MgSc2SiS6 (R-3) | HSE06 | cell volume per atom 19.4 Å³ per atom
NaBaOH (#129) | PBEsol | cell volume per atom 16.8 Å³ per atom
BaAl2TiO6 (R32) | r2SCAN | cell volume per atom 10.8 Å³ per atom
C12F8N4S2 (#12), under 3 GPa | rVV10 | cell volume per atom 11.2 Å³ per atom
Sc2MnRh3 (#65) | PET-OMat-S (machine-learned potential) | cell volume per atom 15.9 Å³ per atom
Fe2MnB2 (P4/mbm) | PBEsol | cell volume per atom 8.4 Å³ per atom
SiGe3 (#122) | PET-OMat-S (machine-learned potential) | cell volume per atom 22.9 Å³ per atom
B2 CoGa (Pm-3m) | PBEsol | cell volume per atom 11.5 Å³ per atom; vs observed: volume 11.98 Å³/atom (diffraction)
LiH4PCO3 (#14) | r2SCAN+D3(BJ) | cell volume per atom 9.6 Å³ per atom; vs observed: volume 9.95 Å³/atom (85 K, diffraction)
AuAgPdSn (Ama2) | r2SCAN | cell volume per atom 17.8 Å³ per atom
Cu2CdGeSe2Te2 (#5), -1.6% equibiaxial strain in (010) | PBEsol | cell volume per atom 24.9 Å³ per atom
Rb2Pb3Te5 (C2/m) | HISS | cell volume per atom 40.8 Å³ per atom
Y3InS6 (Cmc21), -1.5% uniaxial strain along [100] | PBEsol | cell volume per atom 22.6 Å³ per atom
Sr2NbN3 (#15) | PBEsol | cell volume per atom 17.3 Å³ per atom
ZrMn6GaSn5 (P-6m2) | HSE12s | cell volume per atom 20.4 Å³ per atom
CdSeO4 (#63) | optPBE-vdW | cell volume per atom 14.9 Å³ per atom